With r2SCAN, we obtain for ordered GaAs0.875P0.125 (F-43m, cubic) a frequency-pressure slope of the highest phonon mode of 6.5 cm-1/GPa, a mode Grüneisen parameter of the highest-frequency phonon of 1.43, a lowest Grüneisen parameter among modes from 50 cm-1 upward of -1.0 and a bulk modulus B of 74 GPa. As measured, MoSe2 (2H, P63/mmc) has a bulk modulus of 45.7 GPa (high-pressure X-ray diffraction). Calculations on 3R-MoSe2 with r²SCAN+rVV10 yield a frequency-pressure slope of the highest phonon mode of 1.5 cm-1/GPa, a mode Grüneisen parameter of the highest-frequency phonon of 0.16, a lowest Grüneisen parameter among modes from 50 cm-1 upward of 0.16 and a bulk modulus B of 37 GPa. Calculations on Ruddlesden–Popper Sr3Ru2O7 (Ccce, orthorhombic) with r2SCAN yield a frequency-pressure slope of the highest phonon mode of 8.8 cm-1/GPa, a mode Grüneisen parameter of the highest-frequency phonon of 2.12, a lowest Grüneisen parameter among modes from 50 cm-1 upward of 0.61 and a bulk modulus B of 155 GPa. With r2SCAN, we obtain for Ba3GeO5 (I4/mcm, tetragonal) a frequency-pressure slope of the highest phonon mode of 4.8 cm-1/GPa, a mode Grüneisen parameter of the highest-frequency phonon of 0.49, a lowest Grüneisen parameter among modes from 50 cm-1 upward of 0.19 and a bulk modulus B of 77 GPa. Calculations on LaPS4 (I41/acd) with r²SCAN+rVV10 yield a frequency-pressure slope of the highest phonon mode of 3.1 cm-1/GPa, a mode Grüneisen parameter of the highest-frequency phonon of 0.21, a lowest Grüneisen parameter among modes from 50 cm-1 upward of 0.0 and a bulk modulus B of 39 GPa. Calculations on D019 MoCo3 with r2SCAN yield a frequency-pressure slope of the highest phonon mode of 2.4 cm-1/GPa, a mode Grüneisen parameter of the highest-frequency phonon of 1.90, a lowest Grüneisen parameter among modes from 50 cm-1 upward of 0.6 and a bulk modulus B of 227 GPa. Calculations on Zr3SiO8 (I-42m, tetragonal) with r2SCAN yield a frequency-pressure slope of the highest phonon mode of 3.6 cm-1/GPa, a mode Grüneisen parameter of the highest-frequency phonon of 0.96, a lowest Grüneisen parameter among modes from 50 cm-1 upward of 0.15 and a bulk modulus B of 227 GPa. Calculations on MnSe2O5 (C2/c, monoclinic) with r²SCAN+U yield a frequency-pressure slope of the highest phonon mode of 0.6 cm-1/GPa, a mode Grüneisen parameter of the highest-frequency phonon of 0.03, a lowest Grüneisen parameter among modes from 50 cm-1 upward of -0.05 and a bulk modulus B of 38 GPa. Calculations on LiPr2(CN2)2F3 (C2/c, monoclinic) with r2SCAN yield a frequency-pressure slope of the highest phonon mode of 6.0 cm-1/GPa, a mode Grüneisen parameter of the highest-frequency phonon of 0.28, a lowest Grüneisen parameter among modes from 50 cm-1 upward of -0.05 and a bulk modulus B of 98 GPa. With r2SCAN, we obtain for TiMoC2 (R3m) a frequency-pressure slope of the highest phonon mode of 3.1 cm-1/GPa, a mode Grüneisen parameter of the highest-frequency phonon of 1.29, a lowest Grüneisen parameter among modes from 50 cm-1 upward of 1.29 and a bulk modulus B of 308 GPa. Calculations on ZrPdSi (Pnma, orthorhombic) with r2SCAN yield a frequency-pressure slope of the highest phonon mode of 3.7 cm-1/GPa, a mode Grüneisen parameter of the highest-frequency phonon of 1.76, a lowest Grüneisen parameter among modes from 50 cm-1 upward of 1.48 and a bulk modulus B of 171 GPa. With r2SCAN, we obtain for Lu3TaO7 (C2221, orthorhombic) a frequency-pressure slope of the highest phonon mode of 3.7 cm-1/GPa, a mode Grüneisen parameter of the highest-frequency phonon of 0.63, a lowest Grüneisen parameter among modes from 50 cm-1 upward of -2.5 and a bulk modulus B of 156 GPa. In the lab, YVO4 (I41/amd) shows a bulk modulus of 130 GPa (powder, high-pressure X-ray diffraction in nitrogen). Calculations on YVO4 (I41/amd) with r2SCAN yield a frequency-pressure slope of the highest phonon mode of 5.9 cm-1/GPa, a mode Grüneisen parameter of the highest-frequency phonon of 0.88, a lowest Grüneisen parameter among modes from 50 cm-1 upward of -9.3 and a bulk modulus B of 137 GPa. Calculations on gunningite (ZnSO4·H2O) with r2SCAN yield a frequency-pressure slope of the highest phonon mode of -9.2 cm-1/GPa, a mode Grüneisen parameter of the highest-frequency phonon of -0.16, a lowest Grüneisen parameter among modes from 50 cm-1 upward of -3.3 and a bulk modulus B of 57 GPa. Calculations on Ba2ZnSb2 (Ibam, orthorhombic) with r²SCAN+rVV10 yield a frequency-pressure slope of the highest phonon mode of 6.2 cm-1/GPa, a mode Grüneisen parameter of the highest-frequency phonon of 1.34, a lowest Grüneisen parameter among modes from 50 cm-1 upward of 0.1 and a bulk modulus B of 37 GPa. Calculations on Ti8ON7 (Fm-3m, cubic) with r2SCAN yield a frequency-pressure slope of the highest phonon mode of 2.9 cm-1/GPa, a mode Grüneisen parameter of the highest-frequency phonon of 1.21, a lowest Grüneisen parameter among modes from 50 cm-1 upward of 0.98 and a bulk modulus B of 283 GPa. Measurements on PbZr0.5Ti0.5O3 (alloy) find a bulk modulus of 76 GPa (ceramic, sample possibly porous). Calculations on Pb2ZrTiO6 (P4mm) with r2SCAN yield a frequency-pressure slope of the highest phonon mode of 6.1 cm-1/GPa, a mode Grüneisen parameter of the highest-frequency phonon of 0.76 and a bulk modulus B of 96 GPa. In the lab, TiO2 (P42/mnm) shows a bulk modulus of 210.6 GPa (rutile, 298 K, Reuss value from single-crystal elastic constants). Calculations on rutile TiO2 with r2SCAN yield a frequency-pressure slope of the highest phonon mode of 5.3 cm-1/GPa, a mode Grüneisen parameter of the highest-frequency phonon of 1.50, a lowest Grüneisen parameter among modes from 50 cm-1 upward of -5.0 and a bulk modulus B of 230 GPa. Calculations on Hf5Ge3 (P63/mcm) with r2SCAN yield a frequency-pressure slope of the highest phonon mode of 3.0 cm-1/GPa, a mode Grüneisen parameter of the highest-frequency phonon of 1.64, a lowest Grüneisen parameter among modes from 50 cm-1 upward of 0.6 and a bulk modulus B of 140 GPa. With r2SCAN, we obtain for β-Na2CuP2O7 a frequency-pressure slope of the highest phonon mode of 7.6 cm-1/GPa, a mode Grüneisen parameter of the highest-frequency phonon of 0.29, a lowest Grüneisen parameter among modes from 50 cm-1 upward of -1.1 and a bulk modulus B of 47 GPa. With r²SCAN+rVV10, we obtain for GeP2 (Pbam) a frequency-pressure slope of the highest phonon mode of -1.0 cm-1/GPa, a mode Grüneisen parameter of the highest-frequency phonon of -0.05, a lowest Grüneisen parameter among modes from 50 cm-1 upward of -0.15 and a bulk modulus B of 20 GPa. With r²SCAN+rVV10, we obtain for InGeS3 (P-31m, trigonal) a frequency-pressure slope of the highest phonon mode of 3.9 cm-1/GPa, a mode Grüneisen parameter of the highest-frequency phonon of 0.26, a lowest Grüneisen parameter among modes from 50 cm-1 upward of -0.3 and a bulk modulus B of 27 GPa. Measurements on NaAlSi2O6 (C2/c) find a bulk modulus of 126 GPa (jadeite, adiabatic). With r2SCAN, we obtain for jadeite (NaAlSi2O6) (C2/c, monoclinic) a frequency-pressure slope of the highest phonon mode of 4.7 cm-1/GPa, a mode Grüneisen parameter of the highest-frequency phonon of 0.59, a lowest Grüneisen parameter among modes from 50 cm-1 upward of 0.25 and a bulk modulus B of 137 GPa. Experimentally, TaV2 (Fd-3m) has a bulk modulus of 194 GPa (resonant ultrasound spectroscopy). Calculations on C15 Laves phase TaV2 with r2SCAN yield a frequency-pressure slope of the highest phonon mode of 3.2 cm-1/GPa, a mode Grüneisen parameter of the highest-frequency phonon of 1.88, a lowest Grüneisen parameter among modes from 50 cm-1 upward of 1.0 and a bulk modulus B of 208 GPa. As measured, Bi2SiO5 (monoclinic ferroelectric, Cc) has a bulk modulus of 69 GPa (300 K, high-pressure synchrotron powder XRD). With r2SCAN, we obtain for Bi2SiO5 (Cmc21) a frequency-pressure slope of the highest phonon mode of 8.8 cm-1/GPa, a mode Grüneisen parameter of the highest-frequency phonon of 0.64 and a bulk modulus B of 75 GPa. Calculations on Na5Ho4Si4O16F (I-4, tetragonal) with r2SCAN yield a frequency-pressure slope of the highest phonon mode of 6.4 cm-1/GPa, a mode Grüneisen parameter of the highest-frequency phonon of 0.80, a lowest Grüneisen parameter among modes from 50 cm-1 upward of 0.37 and a bulk modulus B of 121 GPa. With r2SCAN, we obtain for BaSrGe (Pnma, orthorhombic) a frequency-pressure slope of the highest phonon mode of 5.9 cm-1/GPa, a mode Grüneisen parameter of the highest-frequency phonon of 1.20, a lowest Grüneisen parameter among modes from 50 cm-1 upward of 0.4 and a bulk modulus B of 28 GPa. Measurements on BeS (F-43m) find a bulk modulus of 105 GPa. Calculations on B3 BeS with r2SCAN yield a frequency-pressure slope of the highest phonon mode of 8.6 cm-1/GPa, a mode Grüneisen parameter of the highest-frequency phonon of 1.49, a lowest Grüneisen parameter among modes from 50 cm-1 upward of 1.49 and a bulk modulus B of 97 GPa. Calculations on PrPdZn (P-62m) with r2SCAN yield a frequency-pressure slope of the highest phonon mode of 4.2 cm-1/GPa, a mode Grüneisen parameter of the highest-frequency phonon of 2.20, a lowest Grüneisen parameter among modes from 50 cm-1 upward of 1.1 and a bulk modulus B of 84 GPa. Calculations on BaAu2O4 (I41/a, tetragonal) with r2SCAN yield a frequency-pressure slope of the highest phonon mode of 3.9 cm-1/GPa, a mode Grüneisen parameter of the highest-frequency phonon of 0.62, a lowest Grüneisen parameter among modes from 50 cm-1 upward of 0.1 and a bulk modulus B of 98 GPa. With r2SCAN, we obtain for SrRhGe3 (I4mm, tetragonal) a frequency-pressure slope of the highest phonon mode of 5.1 cm-1/GPa, a mode Grüneisen parameter of the highest-frequency phonon of 1.94, a lowest Grüneisen parameter among modes from 50 cm-1 upward of 1.3 and a bulk modulus B of 89 GPa. With r2SCAN, we obtain for SrAlSiH (P3m1, trigonal) a frequency-pressure slope of the highest phonon mode of 9.5 cm-1/GPa, a mode Grüneisen parameter of the highest-frequency phonon of 0.38, a lowest Grüneisen parameter among modes from 50 cm-1 upward of 0.01 and a bulk modulus B of 52 GPa.